Nb<sub>2</sub>Ti<sub>3</sub>C<sub>5</sub> (space group #12)
functional: r2SCAN+D3(BJ)-ATM
volume: 10.5 Å³ per atom

Fe<sub>2</sub>Co<sub>3</sub>PdPt (space group #8)
functional: GGA-PBEsol
volume: 12.1 Å³ per atom

LaCoSb<sub>2</sub> (space group #129)
functional: MACE-MPA-0 (machine-learned potential)
volume: 24.7 Å³ per atom

Ba<sub>4</sub>PI<sub>5</sub> (space group #12)
functional: r²SCAN
volume: 48.6 Å³ per atom

β-cristobalite SiO2 (space group I-42d)
functional: r²SCAN
volume: 15.0 Å³ per atom
expt.: SiO2 (P3121): volume = 12.58 Å³/atom (diffraction)

InBiO2 (space group R-3m)
functional: r²SCAN
volume: 16.8 Å³ per atom

MnScBiFeO<sub>6</sub> (space group #146)
functional: CHGNet 0.3.0 (machine-learned potential)
volume: 12.0 Å³ per atom

Cd<sub>2</sub>SnS<sub>2</sub>Se (space group #156)
functional: r2SCAN+D3(BJ)
volume: 22.2 Å³ per atom

Ag<sub>2</sub>CdP<sub>2</sub>S<sub>6</sub> (space group #15)
functional: MACE-MPA-0+D3(BJ) (machine-learned potential)
volume: 21.3 Å³ per atom

ScIn2AlN4 (space group R3m)
functional: MACE-MPA-0 (machine-learned potential)
volume: 11.5 Å³ per atom

Y<sub>3</sub>MnAl<sub>3</sub>Si<sub>2</sub> (space group #189)
functional: PET-OMat-S (machine-learned potential)
remark: not the ground state
volume: 19.3 Å³ per atom

ordered BaScAuTe<sub>2.5</sub>Se<sub>0.5</sub> (space group #6)
functional: HSE
volume: 30.3 Å³ per atom

Ge<sub>2</sub>Si<sub>7</sub>C (space group #8)
functional: PET-MAD-S 1.6 (machine-learned potential)
volume: 18.8 Å³ per atom

Hf7TiTa4Fe4 (space group C2/m)
functional: r²SCAN
volume: 17.6 Å³ per atom

MgHgTe2 (space group Pmn21)
functional: r²SCAN
volume: 34.6 Å³ per atom

Y<sub>2</sub>CoNiSn (space group #6)
functional: PET-OMat-S (machine-learned potential)
volume: 20.3 Å³ per atom